Computed values

Compound; Symmetry; System; Method; Remark; Result; experimental value
HfO8Si2Sn; I-4m2; (001) plane strained biaxially by -1.2%; MACE-MPA-0 (machine-learned potential); -; lowest optical phonon at the zone centre (negative if imaginary) 127.3 cm⁻¹; -
Al3As3V2; R32; ↑↓↑↓ spin stacking of (10-11) planes; DFT-PBEsol; -; "density of states within about 0.2 eV of the Fermi level 0.973 states/eV per atom; largest spin moment on one atom 0.000 μB; energy relative to the ferromagnetic start 67.55 meV per V atom"; -
Heusler AlFe2Mn; Fm-3m; -; DFT-PBEsol; not the ground state; net magnetic moment 0.51 μB/atom; saturation moment per atom 0.33 μB (spontaneous magnetisation)
CuAuSn8; C222; -; DFT (r2SCAN); -; volume 24.7 Å³/atom; -
AsBrMn2; P3m1; -; rVV10; -; volume 23.5 Å³/atom; -
GaLiO2; P63/mmc; -; vdW-DF-C09; -; formation energy -1.95 eV/atom; -
CrGeTe3; -; 2D sheet; DFT-PBEsol; -; electron affinity 4.68 eV; -
PbSnI6; R3; +2.25% shear strain between [1-100] and [0001]; PBE+D3(BJ); -; "mean distance to the nearest neighbour 2.945 Å; shortest distance from Sn to its first shell of neighbours 2.900 Å; longest distance from Sn to its first shell of neighbours 2.923 Å"; -
CrInNa2O4; C2/m; -; DFT-PBE; -; lowest optical phonon at the zone centre (negative if imaginary) 152.6 cm⁻¹; -
ordered AgCl0.6I0.4; Immm; (001) plane strained biaxially by +2%; DFT-PBEsol; -; "energy relative to the unstrained cell 2.914 meV/atom; mean in-plane stress, positive in tension 1.042 GPa"; -
ordered W0.5Mo0.5Te2; Pmmn; +1.5% strain along the [001] axis, no transverse cell relaxation; rVV10; doubtful; mean electron effective mass 0.59 m_e; -
CdSe2Sn; -; 2D sheet, +1.5% uniaxial strain along the shortest lattice vector; DFT (r2SCAN); -; "hole mass (harmonic mean over directions) 0.681 m_e; energy relative to the unstrained cell 0.930 meV/atom; uniaxial stress, positive in tension 0.411 N/m"; -
BiRhO2S; P4mm; -; MACE-MPA-0 (machine-learned potential); -; "elastic constant C44 6.27 GPa; Poisson's ratio (Hill average) 0.400"; -
MgO5Se2; C2/c; uniaxial strain ε = -2.4% along [001]; DFT-PBEsol; -; "lattice constant a 7.932 Å; lattice constant b 10.69 Å; lattice constant c 5.440 Å; density 4.174 g/cm³; mean distance to the nearest neighbour 1.758 Å; shortest distance from Mg to its first shell of neighbours 2.070 Å"; -
AsGa; -; -; MS2; -; mean electron effective mass 0.05 m_e; electron mass 0.065 m_e (298 K)
Co3Cu2Ni3; P4mm; -; MACE-MPA-0 (machine-learned potential); -; "shear modulus (Hill average) 87.40 GPa; Young's modulus (Hill average) 226.0 GPa; elastic constant C11 246.7 GPa; elastic constant C12 143.9 GPa; elastic constant C13 147.2 GPa; elastic constant C33 269.2 GPa"; -